Formula & Space group & System & Functional & Result & experiment \\
\hline
Sr$_{2}$MgMn$_{2}$P$_{2}$O$_{2}$ & No. 119 & - & r²SCAN & enthalpy of formation -1.69 eV/atom & - \\
TlFe$_{2}$S$_{2}$ & No. 139 & - & r²SCAN & average volume per atom 19.7 Å^3/atom & - \\
K4CaU3O12 & Im-3m & - & PBE & calculated lowest direct bandgap 2.17 eV & - \\
Rb$_{2}$KAu$_{6}$ & No. 123 & - & r²SCAN & enthalpy of formation -0.23 eV/atom & - \\
molybdomenite (lead selenite) & - & - & r2SCAN+rVV10 & average volume per atom 15.5 Å^3/atom & volume 15.93 Å³/atom (diffraction) \\
Na$_{2}$CoMn$_{3}$O$_{8}$ & No. 12 & - & r2SCAN+U & crystallographic density D$_{x}$ 4.12 g/cm³ & - \\
Cs$_{3}$Sn$_{3}$Bi & No. 173 & - & HSE06 & calculated E$_{g}$ 1.49 eV & - \\
K$_{6}$Fe$_{2}$Ge$_{5}$As$_{7}$ & No. 156 & - & the learned potential PET-OMATPES, at its own relaxed structure and not DFT's & V$_{0}$ (MLIP-relaxed structure) 25.67 Å^3/atom; formation energy from a machine learning potential at its own optimized geometries -0.385 eV/atom; ML-potential decomposition energy (negative if stable, all structures relaxed with the same potential) 66 meV per atom & - \\
Li6Mn2O5 & C2 & double counting: following, kelvin: 600 & PBEsol+DMFT at 600 K, paramagnetic & calculated energy gap of the paramagnetic state from dynamical mean-field theory 4.0 eV; largest persistent on-site moment along one axis in the paramagnetic DMFT solution 4.8 Bohr magnetons; largest single-axis instantaneous local moment from dynamical mean-field theory 4.80 Bohr magnetons & - \\
Cs$_{2}$CuMnS$_{4}$ & No. 70 & - & PBE & crystallographic density D$_{x}$ 3.53 g/cm³; energy of cohesion 3.47 eV/atom & - \\
Zr4AsP3 & P-3m1 & - & r²SCAN & G 81 GPa; Young's modulus 202 GPa & - \\
CsRb2As & P63mc & - & r2SCAN+rVV10 & net magnetic moment μ 0.00 μB per atom & - \\
Al$_{2}$VO$_{3}$(OH)$_{3}$ & No. 31 & - & r2SCAN+U+rVV10 & average volume per atom 7.4 Å^3/atom & - \\
SrSnP$_{2}$Se$_{6}$ & No. 7 & - & r2SCAN+rVV10 & enthalpy of formation -0.72 eV/atom & - \\
KCuThS$_{3}$ & No. 63 & - & r2SCAN+rVV10 & enthalpy of formation -1.69 eV/atom & - \\
BiAu$_{3}$O$_{2}$Br$_{2}$ & No. 12 & - & HSE06 & calculated E$_{g}$ 1.78 eV & - \\
K$_{2}$CoCl$_{6}$ & No. 225 & - & r2SCAN+U & crystallographic density D$_{x}$ 2.59 g/cm³; E$_{hull}$ (compound itself excluded from the hull) 107 meV per atom; total DOS at the Fermi energy 0.42 per eV per atom & - \\
NaMgAs & P4/nmm & - & r²SCAN & net magnetic moment μ 0.00 μB per atom & - \\
LaI3 & P21/m & - & r²SCAN & net magnetic moment μ 0.00 μB per atom & - \\
CaGeSe2 & R-3m & - & G₀W₀@r2SCAN & minimum direct G0W0 band gap (r2SCAN starting point) 2.16 eV; E$_{g}$,dir − E$_{g}$ (G0W0 on r2SCAN) 0.00 eV & - \\
KRu3O6 & P-1 & - & r²SCAN & enthalpy of formation -1.25 eV/atom & - \\
ScMnH$_{8}$ & No. 82 & without spin polarization & r²SCAN & enthalpy of formation -0.15 eV/atom & - \\
CaUH$_{5}$ & No. 123 & - & r²SCAN & enthalpy of formation -0.53 eV/atom & - \\
orthorhombic perovskite rubidium niobate & - & - & r2SCAN+rVV10 & enthalpy of formation -2.77 eV/atom & - \\
CaCO$_{2}$(BF$_{4}$)F & No. 20 & - & HSE06 & calculated E$_{g}$ 7.07 eV & - \\
YNiGe$_{3}$ & No. 65 & - & r²SCAN & average volume per atom 17.9 Å^3/atom & - \\
CuAlSnSe$_{4}$ & No. 16 & - & HSEsol & enthalpy of formation -0.62 eV/atom & - \\
GaAlS2 & P212121 & - & r²SCAN & enthalpy of formation -0.81 eV/atom & - \\
NaEu$_{2}$SbO$_{6}$ & No. 146 & - & r²SCAN & enthalpy of formation -2.41 eV/atom & - \\
Ba8YNi & P-3m1 & - & r²SCAN & largest site-resolved magnetic moment 0.05 Bohr magnetons; magnetization 0.01 T; spin polarization ratio at the Fermi energy (absolute value) 14 % & - \\
CoSbS$_{3}$ & No. 62 & - & HSE06 & calculated lowest direct bandgap 1.58 eV & - \\
RbLaW$_{2}$O$_{8}$ (rubidium lanthanum tungstate) & No. 126 & - & HSE06 & enthalpy of formation -2.57 eV/atom & - \\